First-principles data

Within MACE-MPA-0 (machine-learned potential), TiTa₂WCo₈ in P3m1 is found to have a VRH shear modulus G of 73.41 GPa, a Young's modulus E in the Hill approximation of 197.4 GPa, an elastic constant C11 of 328.4 GPa, an elastic constant C12 of 161.1 GPa, an elastic constant C13 of 154.4 GPa and an elastic constant C33 of 312.7 GPa.
ordered AlP₀.₂₅As₀.₇₅ in Pmm2 was studied in GFN1-xTB (tight binding), where its VRH shear modulus G equals 30.50 GPa, its Young's modulus E in the Hill approximation equals 79.69 GPa, its Poisson's ratio ν_H in the Hill approximation equals 0.306, its hardness (Vickers, empirical estimate) equals 4.606 GPa, its longitudinal acoustic velocity (polycrystalline average) equals 5.582 km s⁻¹ and its speed of sound (shear waves, polycrystal) equals 2.951 km s⁻¹.
CrN in I4/mmm was studied in PBE, where its VRH shear modulus G equals 147.8 GPa, its Young's modulus E in the Hill approximation equals 369.3 GPa, its largest atomic spin magnetic moment equals 2.339 μ_B, its Poisson's ratio ν_H in the Hill approximation equals 0.250, its longitudinal acoustic velocity (polycrystalline average) equals 8.457 km s⁻¹ and its speed of sound (shear waves, polycrystal) equals 4.885 km s⁻¹. Experiment gives CrN (Fm-3m) a Young's modulus of 400 GPa (298 K) and a Poisson's ratio of 0.22 (film). Experiment gives CrN (orthorhombic, Pnma) an ordered moment of 2.4 μB (for Cr).
LuAlGa2O6 in Cm was studied in MACE-MPA-0 (machine-learned potential) (remark: doubtful), where its VRH shear modulus G equals 72.59 GPa, its Young's modulus E in the Hill approximation equals 185.1 GPa, its Poisson's ratio ν_H in the Hill approximation equals 0.275, its longitudinal acoustic velocity (polycrystalline average) equals 6.147 km s⁻¹, its speed of sound (shear waves, polycrystal) equals 3.425 km s⁻¹ and its elastic Debye temperature θ_D equals 499.6 K.
Within rigid-ion Morse (force field), Ba₂SrTi₃O₉ in P3m1 (remark: doubtful) is found to have a VRH shear modulus G of 89.49 GPa, a Young's modulus E in the Hill approximation of 227.2 GPa, a Poisson's ratio ν_H in the Hill approximation of 0.270, a longitudinal acoustic velocity (polycrystalline average) of 7.043 km s⁻¹, a speed of sound (shear waves, polycrystal) of 3.956 km s⁻¹ and an elastic Debye temperature θ_D of 563.5 K.
wurtzite MgS (initial structure: wurtzite) was studied in MACE-MPA-0 (machine-learned potential), where its VRH shear modulus G equals 19.26 GPa, its Young's modulus E in the Hill approximation equals 51.70 GPa, its energy difference ΔE vs. the rock salt (B1) structure equals -0.74 meV atom⁻¹, its Poisson's ratio ν_H in the Hill approximation equals 0.342, its longitudinal acoustic velocity (polycrystalline average) equals 6.311 km s⁻¹ and its speed of sound (shear waves, polycrystal) equals 3.089 km s⁻¹.
Within PET-OMAD-S+D3(BJ) (machine-learned potential), InGa7Se8 in P3m1 is found to have a VRH shear modulus G of 22.33 GPa, a Young's modulus E in the Hill approximation of 55.99 GPa, an elastic constant C11 of 91.49 GPa, an elastic constant C12 of 29.68 GPa, an elastic constant C13 of 15.27 GPa and an elastic constant C33 of 53.74 GPa.
ordered Sn₀.₁Ge₀.₈Si₀.₁ in Cm was studied in PBEsol (remark: doubtful), where its VRH shear modulus G equals 44.73 GPa, its Young's modulus E in the Hill approximation equals 108.9 GPa, its Poisson's ratio ν_H in the Hill approximation equals 0.218, its hardness (Vickers, empirical estimate) equals 6.754 GPa, its longitudinal acoustic velocity (polycrystalline average) equals 4.916 km s⁻¹ and its speed of sound (shear waves, polycrystal) equals 2.953 km s⁻¹.